With PBEsol, we obtain for tetragonal CuGa5Te8 [No. 111] a frequency of the lowest Γ-point optical mode (negative values denote imaginary frequencies) of 41.70 cm-1, a lattice thermal conductivity at 300 K, averaged over x, y and z of 3.428 W m⁻¹ K⁻¹, a κL perpendicular to c at 300 K of 3.597 W m⁻¹ K⁻¹, a c-axis lattice thermal conductivity at 300 K of 3.090 W m⁻¹ K⁻¹ and an average κL at 300 K (isotopically pure) of 3.483 W m⁻¹ K⁻¹.
With HSE06, we obtain for monoclinic SrPbSe2 [No. 12] (in the unit cell of SrSnSe2) a mean nearest-neighbour (NN) spacing of 3.082 Å and an average Pb-site bond length (6 nearest neighbors) of 3.102 Å.
Calculations on trigonal SnPt2S4Se2 [No. 156] ([1-100] axis strained uniaxially by -1.5%) with rVV10 yield a volume of 21.4 Å³ per atom.
Calculations on TaRe2S5Se [P3m1] with rVV10 yield a total magnetic moment per atom of 0.07 Bohr magnetons per atom.
With HSE12s, we obtain for trigonal Fe2Si [No. 164] ([0001]–[11-20] shear strain: +2.25%) a calculated bandgap energy of 0.00 eV.
Calculations on tetragonal ordered Mg0.5Zn0.5La [No. 123] with vdW-DF2 yield a calculated bandgap energy of 0.00 eV.
Calculations on tetragonal Cu2HgSnTe4 [No. 121] with PET-OMAD-S (machine-learned potential) yield a lattice thermal conductivity at 300 K, averaged over x, y and z of 2.168 W m⁻¹ K⁻¹, a κL perpendicular to c at 300 K of 2.344 W m⁻¹ K⁻¹, a c-axis lattice thermal conductivity at 300 K of 1.815 W m⁻¹ K⁻¹ and an average κL at 300 K (isotopically pure) of 2.182 W m⁻¹ K⁻¹. Measurements on it find a thermal conductivity of 1.1 W/(m K) (295 K, less the electrons' part, lattice part).
With HSE06, we obtain for trigonal Ca3Se2Te [No. 164] a calculated bandgap energy of 2.37 eV.
Calculations on orthorhombic Ti7Cr [No. 65] with SevenNet-0 (machine-learned potential) (remark: without LO-TO splitting) yield a top zone-centre optical mode of 173 cm-1.
Calculations on orthorhombic Ge7C [No. 38] ((001)-plane biaxial strain: -1.6%) with SOGGA yield a volume of 19.3 Å³ per atom.
Calculations on cubic ScCu4Cd [No. 216] ((110)-plane biaxial strain: +1.2%) with PET-MAD-S 1.6 (machine-learned potential) yield a frequency of the lowest Γ-point optical mode (negative values denote imaginary frequencies) of 114.5 cm-1.
Calculations on MnCoPtAl [F-43m] with MACE-MPA-0 (machine-learned potential) yield a bulk modulus K of 189 GPa.
With r2SCAN+SOC, we obtain for orthorhombic K3AlP2 [No. 72] a ΔEf of -0.64 eV per atom.
With PBEsol, we obtain for orthorhombic CsLi2F3 [No. 71] (remark: without LO-TO splitting) a top zone-centre optical mode of 427 cm-1.
With r2SCAN, we obtain for rhombohedral LaPtNiSn [No. 160] a phonon-induced electrical resistivity parallel to the basal plane at 300 K of 18.25 μΩ-cm, a phonon-limited electrical resistivity ρc at 300 K of 74.97 μΩ-cm, an e-ph coupling constant of 0.470 and an electron mean free path λ (300 K) of 6.373 nm.
Calculations on Ca2AlN4 [I4/mmm] with RPA@r2SCAN yield a ΔEf of -0.04 eV per atom.
Calculations on rhombohedral ordered Mg0.2Hg0.8Te [No. 160] with r2SCAN (remark: doubtful: two programs disagree under PBEsol) yield a lattice parameter c of 56.55 Å.
With optPBE-vdW, we obtain for tetragonal SiC [No. 115] a density of states within about 0.2 eV of the Fermi energy of 0.265 states/eV per atom.
Calculations on SrScPO [Pmc21] with MACE-MPA-0+D3(BJ) (machine-learned potential) yield a Hill-averaged shear modulus GH of 15.68 GPa, a Hill-averaged Young's modulus of 43.56 GPa, a polycrystalline Poisson's ratio ν (Hill average) of 0.389, a longitudinal sound velocity vl (polycrystalline) of 5.133 km s⁻¹, a vt (polycrystal) of 2.188 km s⁻¹ and an elastic Debye temperature θD of 259.8 K.
With DD-r2SCANH, we obtain for tetragonal Mg2SiO4 [No. 122] (P = 3 GPa) a calculated bandgap energy of 9.10 eV. In experiments on Mg2SiO4 (forsterite, Pnma) at ambient pressure, the band gap is 8.4 eV (single crystal).
Calculations on RuAl [P4/mmm] with PBEsol yield an ab-plane ρ × λ of 5.542 10⁻¹⁶ Ω m² and an out-of-plane (c-axis) ρλ product of 5.573 10⁻¹⁶ Ω m².
Calculations on tetragonal LuScNb2O8 [No. 119] (in the unit cell of LuScV2O8) with mBJ yield a calculated bandgap energy of 4.62 eV.
With WC, we obtain for trigonal MgCd7SSe7 [No. 156] a calculated direct gap Eg,dir of 0.767 eV.
With PBEsol, we obtain for CdHg2SeTe2 [I-4m2] (remark: without LO-TO splitting) a top zone-centre optical mode of 157 cm-1.
Calculations on monoclinic RbKLiAs [No. 11] with PBEsol (remark: doubtful) yield a static relative permittivity of 13.0.
With PET-OMat-S (machine-learned potential), we obtain for orthorhombic V6Ga2C [No. 71] (remark: doubtful: the cell is unstable against strain in DFT) a Hill-averaged shear modulus GH of 76.89 GPa, a Hill-averaged Young's modulus of 202.5 GPa, a polycrystalline Poisson's ratio ν (Hill average) of 0.317, a longitudinal sound velocity vl (polycrystalline) of 6.637 km s⁻¹, a vt (polycrystal) of 3.438 km s⁻¹ and an elastic Debye temperature θD of 487.7 K.
With PET-OMAD-S (machine-learned potential), we obtain for InGaAl2P4 [Amm2] a Hill-averaged shear modulus GH of 37.76 GPa, a Hill-averaged Young's modulus of 97.32 GPa, a polycrystalline Poisson's ratio ν (Hill average) of 0.289, a Vickers hardness predicted by an empirical model of 5.701 GPa, a longitudinal sound velocity vl (polycrystalline) of 6.034 km s⁻¹ and a vt (polycrystal) of 3.288 km s⁻¹.
With r2SCAN, we obtain for In2GaAlAs3P [Cm] an average bond length from As to its 4 closest atoms of 2.535 Å.
Calculations on HfPdCuSi2 [I-4m2] with r2SCAN-L yield a density of states within about 0.2 eV of the Fermi energy of 0.272 states/eV per atom.
Calculations on tetragonal Zr2CuZn [No. 123] with HSE12s yield a bulk modulus K of 111 GPa.
Calculations on CuHg2GaS4 [I-42m] with BLYP (remark: without LO-TO splitting) yield a top zone-centre optical mode of 285 cm-1.
Calculations on K2ScInO4 [P2/m] with GW (G0W0@HSE06) yield a calculated direct gap Eg,dir of 5.497 eV.